Computed values

Q: What does PBEsol give for ordered Al₀.₇₅In₀.₂₅P (P4̄3m)?
A: The shear modulus (Hill average) is 41.54 GPa, the Young's modulus (Hill average) is 106.5 GPa, the highest zone-centre vibration of the computed cell is 423.1 cm⁻¹, the energy of mixing from InP and AlP in the F-43m structure is 8.553 meV/atom, the Poisson's ratio (Hill average) is 0.282 and the Vickers hardness (empirical estimate) is 6.273 GPa.

Q: What does PET-OMAD-S (machine-learned potential) give for Zr3ScN4 (Pm-3m)?
A: The shear modulus (Hill average) is 155.2 GPa, the Young's modulus (Hill average) is 382.2 GPa, the highest zone-centre vibration of the computed cell is 527.2 cm⁻¹, the energy of mixing from ZrN and ScN in the Fm-3m structure is -30.08 meV/atom, the Poisson's ratio (Hill average) is 0.232 and the longitudinal speed of sound in a polycrystal is 8.139 km/s.

Task: estimate the PBE+D3(BJ) result for GaBP₂ (R3m) (+1% isotropic strain within the (0001) plane).
Answer: shear modulus (Hill average) 78.56 GPa, Young's modulus (Hill average) 187.3 GPa, elastic constant C11 195.1 GPa, elastic constant C12 41.40 GPa and elastic constant C13 43.84 GPa

Task: estimate the PET-OMAD-S (machine-learned potential) result for BaBi₃ (Pm3̄m).
Answer: shear modulus (Hill average) 20.48 GPa, Young's modulus (Hill average) 53.37 GPa, elastic constant C11 63.60 GPa, elastic constant C12 35.96 GPa, elastic constant C44 26.66 GPa and Poisson's ratio (Hill average) 0.303

Q: What does PBE give for zincblende Si₀.₅Ge₀.₅?
A: The shear modulus (Hill average) is 55.11 GPa, the Young's modulus (Hill average) is 132.4 GPa, the highest zone-centre vibration of the computed cell is 399.0 cm⁻¹, the energy of mixing from Ge and Si in the Fd-3m structure is 35.37 meV/atom, the Poisson's ratio (Hill average) is 0.202 and the longitudinal speed of sound in a polycrystal is 6.248 km/s.

Experimentally, PbS (Fm-3m) at ambient pressure has a C44 of 23 GPa (300 K) and a Poisson's ratio of 0.27 (295 K, Voigt-Reuss-Hill average of measured elastic constants). Experimentally, PbS (galena, Fm-3m) at ambient pressure has a shear modulus of 31.9 GPa (298 K, Voigt-Reuss-Hill average), a C11 of 127 GPa (single crystal, 298 K) and a C12 of 28.9 GPa (298 K). Experimentally, PbS (rock salt, Fm-3m) at ambient pressure has a Young's modulus of 70.2 GPa (ultrasonic sound velocity).
Q: What does PBEsol give for rocksalt lead sulfide (under 2 GPa)?
A: The shear modulus (Hill average) is 34.39 GPa, the Young's modulus (Hill average) is 88.34 GPa, the elastic constant C11 is 170.5 GPa, the elastic constant C12 is 17.27 GPa, the elastic constant C44 is 18.76 GPa and the Poisson's ratio (Hill average) is 0.285.

Q: What does PBEsol give for antifluorite sodium oxide?
A: The shear modulus (Hill average) is 32.19 GPa, the Young's modulus (Hill average) is 79.12 GPa, the elastic constant C11 is 107.4 GPa, the elastic constant C12 is 19.24 GPa, the elastic constant C44 is 26.03 GPa and the Poisson's ratio (Hill average) is 0.229.

Q: What does PET-MAD-S 1.6 (machine-learned potential) give for CaPd (Pm-3m) (on the lattice of CaCd)?
A: The shear modulus (Hill average) is 11.75 GPa, the Young's modulus (Hill average) is 28.50 GPa, the elastic constant C11 is 42.80 GPa, the elastic constant C12 is 3.38 GPa, the elastic constant C44 is 8.20 GPa and the Poisson's ratio (Hill average) is 0.212.

Task: estimate the PET-OMAD-S (machine-learned potential) result for dicalcium plumbide (Ca₂Pb) (Fm3̄m).
Answer: shear modulus (Hill average) 13.54 GPa, Young's modulus (Hill average) 34.76 GPa, elastic constant C11 47.60 GPa, elastic constant C12 16.33 GPa, elastic constant C44 12.30 GPa and Poisson's ratio (Hill average) 0.283

Q: What does PBEsol give for CuAu-ordered Ga2AsP (P-4m2)?
A: The shear modulus (Hill average) is 47.98 GPa, the Young's modulus (Hill average) is 119.0 GPa, the elastic constant C11 is 149.1 GPa, the elastic constant C12 is 26.33 GPa and the elastic constant C13 is 53.98 GPa.

Q: What does r2SCAN give for WRuCuAl5 (P4/mmm)?
A: The shear modulus (Hill average) is 108.3 GPa, the Young's modulus (Hill average) is 267.3 GPa, the elastic constant C11 is 270.6 GPa, the elastic constant C12 is 136.6 GPa, the elastic constant C13 is 99.95 GPa and the elastic constant C33 is 293.6 GPa.

When FeS2 (Pa-3) is measured, the longitudinal speed of sound is 7.87 km/s (from the elastic moduli and density). When FeS2 (pyrite, Pa-3) is measured, the shear modulus is 132.5 GPa (isotropic polycrystalline average), the Young's modulus is 286.8 GPa (298 K, average value), the Poisson's ratio is 0.137 and the transverse speed of sound is 5.166 km/s.
Q: What does PBEsol give for marcasite FeS2 (Pnnm)?
A: The shear modulus (Hill average) is 138.9 GPa, the Young's modulus (Hill average) is 329.1 GPa, the Poisson's ratio (Hill average) is 0.184, the longitudinal speed of sound in a polycrystal is 8.387 km/s and the transverse speed of sound in a polycrystal is 5.218 km/s.